Computed values

1. θ-MnN in I4/mmm: GGA-PBEsol mean density of states in a window of roughly ±0.4 eV centred on EF 0.544 states/eV per atom, max. atomic spin moment ms 2.760 Bohr magnetons; vs experiment: MnN (theta-MnN, tetragonally distorted NaCl type, I4/mmm): ordered moment = 3.3 μB (for Mn, 300 K, neutron powder diffraction)
2. ZrAuCu in P-6m2, hexagonal: r2SCAN+rVV10 mean density of states in a window of roughly ±0.4 eV centred on EF 0.585 states/eV per atom
3. La8Ge3Se5 in R-3m, rhombohedral, neutral selenium monovacancy (site 2 of 3), supercell of 32 atoms: HSE mean density of states in a window of roughly ±0.4 eV centred on EF 0.286 states/eV per atom
4. GaSiTe4 in I-4, tetragonal, substitutional iodine impurity at the tellurium site, substituted fraction x = 1/20: r²SCAN mean density of states in a window of roughly ±0.4 eV centred on EF 0.597 states/eV per atom
5. Ta6VC7 in R-3m, rhombohedral: SCAN mean density of states in a window of roughly ±0.4 eV centred on EF 0.343 states/eV per atom
6. LaRh2Cu4 in I4/mmm, neutral La vacancy, 28-atom cell: r²SCAN mean density of states in a window of roughly ±0.4 eV centred on EF 0.750 states/eV per atom
7. TiMoS2Te2 in P-6m2, neutral S vacancy, 24-atom cell: DFT-LDA mean density of states in a window of roughly ±0.4 eV centred on EF 0.447 states/eV per atom, total spin magnetic moment of the cell 0.000 Bohr magnetons, max. atomic spin moment ms 0.000 Bohr magnetons
8. NiCu6Al in P4/mmm, Au substituting for Cu (next to 2 Al, 8 Cu and 2 Ni), 1 in 24: GGA-PBEsol mean density of states in a window of roughly ±0.4 eV centred on EF 0.381 states/eV per atom
9. anti-NiAs-type niobium(III) nitride: HSE12s mean density of states in a window of roughly ±0.4 eV centred on EF 0.151 states/eV per atom
10. Ga3Al3NAs5 in Pm, monoclinic, neutral nitrogen-on-gallium antisite defect (site 1 of 3), supercell of 24 atoms: HSE mean density of states in a window of roughly ±0.4 eV centred on EF 0.055 states/eV per atom
11. Mg5Y3 in Cmmm, orthorhombic, substitutional lithium impurity at the magnesium site (site 3 of 3), substituted fraction x = 1/20: HSE mean density of states in a window of roughly ±0.4 eV centred on EF 0.659 states/eV per atom
12. Sc2As in P-62m, hexagonal, neutral arsenic monovacancy (site 1 of 2), supercell of 27 atoms: r²SCAN mean density of states in a window of roughly ±0.4 eV centred on EF 1.051 states/eV per atom